When LiZnIn in Pmma is calculated with r2SCAN, the enthalpy of formation is -0.2 eV atom⁻¹. When Ca3La2Ge3 in P63/mcm is calculated with r2SCAN, the ρ_calc is 4.26 g/cm³, the energy of cohesion is 4.00 eV atom⁻¹ and the N(E_F) is 0.122 per eV per atom. We ran r2SCAN+rVV10 on RbReO2Cl4 in P1 and found that its average volume per atom is 23 A^3/atom. When β-InSe in P63/mmc is calculated with r2SCAN, the optical dielectric constant (AMSET input) is 7.1, the deformation potential constant E_1 for electrons is 3.9 eV, the second-best-axis μ_n at 600 K computed with AMSET is 184 cm² V⁻¹ s⁻¹, the Fröhlich scattering fraction for electrons in the impurity-free crystal at 600 K is 96 %, the electrical conductivity σ calculated with AMSET for 10¹⁹ cm⁻³ electron doping at 600 K is 448 S/cm and the μ_e (n = 10¹⁹ cm⁻³, 600 K, AMSET) is 280 cm² V⁻¹ s⁻¹. When Cu2BeCl4 in I-42m is calculated with r2SCAN, the magnetization M is 0.0 μB/atom. When NaPdH2 in R-3m is calculated with r2SCAN, the ρ_calc is 4.83 g/cm³, the E_hull (compound itself excluded from the hull) is 210 meV per atom, the energy of cohesion is 2.55 eV atom⁻¹ and the N(E_F) is 0.11 per eV per atom. When RbSO4F in P-1 is calculated with r2SCAN+rVV10, the magnetization M is 0.0 μB/atom. We ran r2SCAN on trirutile MgTa2O6 (remark: without LO-TO splitting) and found that its maximum zone-center phonon frequency (no LO-TO splitting) is 891 1/cm. When FeRuP8 in C2 is calculated with r2SCAN, the average volume per atom is 15 A^3/atom. We ran r2SCAN on chalcopyrite CuAlTe2 (remark: without LO-TO splitting) and found that its maximum zone-center phonon frequency (no LO-TO splitting) is 319 1/cm. We ran r2SCAN+D3 on Hg(NH2)Cl in Pmma and found that its enthalpy of formation is -0.4 eV atom⁻¹. We ran r2SCAN on NbMoO5(OH) in P21 and found that its ρ_calc is 4.70 g/cm³, its E_hull (compound itself excluded from the hull) is 55 meV per atom and its energy of cohesion is 5.66 eV atom⁻¹. We ran r2SCAN+rVV10 on RaSrMg2S4 in Cm and found that its max. k_t² is 1.4 %, its maximum longitudinal piezoelectric strain coefficient is 18.0 pC/N, its highest longitudinal piezoelectric stress constant is 0.38 C m⁻², its maximum effective transverse piezoelectric coefficient e31,f is 0.74 C m⁻², its maximum longitudinal piezoelectric voltage coefficient is 154.2 mV m/N and its highest thin-film figure of merit for energy harvesting (e31,f²/ε) is 4.1 GPa. When L-Mg2NF is calculated with HSE06, the calculated minimum vertical gap between the valence and conduction bands is 3.75 eV. When distorted antiperovskite Ca3AsN is calculated with r2SCAN (remark: without LO-TO splitting), the maximum zone-center phonon frequency (no LO-TO splitting) is 502 1/cm. We ran PBEsol on Lu3ScPb2Te2 in P3m1 and found that its λ⟨ω²⟩ is 33 meV² and its Allen–Dynes logarithmic average frequency is 10.7 meV. When elpasolite Cs2LiLaCl6 is calculated with G0W0@r2SCAN (with r2SCAN's spin-orbit coupling added), the calculated direct QP gap (G₀W₀+SOC) is 7.94 eV and the calculated difference between the direct and fundamental band gaps (G0W0+SOC) is 0.00 eV. We ran a calculation of effective masses (r2SCAN on HSE06's structure, without spin-orbit coupling) on ordered Mg0.5Cd0.5SnO3 in R3 and found that its mean hole effective mass m_h* is 3.24 mₑ, its m*_DOS,e is 0.26 mₑ, its minimum directional electron effective mass is 0.26 mₑ, its largest principal value of the conduction-band effective mass tensor is 0.29 mₑ, its splitting between the lowest and next conduction bands at the conduction band minimum is 3.82 eV and its hole DOS mass is 6.04 mₑ. We ran r2SCAN, from the elastic constants on LiSi6As3 in Cc and found that its polycrystalline longitudinal sound velocity is 6.44 km s⁻¹, its polycrystalline transverse sound velocity is 3.75 km s⁻¹ and its Debye temperature θ_D calculated from elastic constants is 448 K. When Li2VO2N in Cmcm is calculated with r2SCAN+rVV10, the enthalpy of formation is -2.0 eV atom⁻¹. When ThPd2Ge2 in I4/mmm is calculated with r2SCAN, the average volume per atom is 19 A^3/atom. When Ca2Mn2AuP3 in P3m1 is calculated with r2SCAN+rVV10, the magnetization M is 0.0 μB/atom. We ran HSE06 on cubic BaZrO3 in Pm-3m and found that its calculated E_gap is 4.7 eV. In the lab, it shows a band gap of 4.74 eV (cubic perovskite, UV-visible transmittance). When Ga3HfN4 in P3m1 is calculated with r2SCAN, the mean interband contribution to Im ε between 800 and 2500 nm is 4.5, the mean absorption cross section per unit volume of a small sphere in water at wavelengths from 700 to 1350 nm is 14.0 μm² per μm³ and the mean absorption cross section per unit volume of a small sphere in water at wavelengths from 400 to 700 nm is 14.4 μm² per μm³.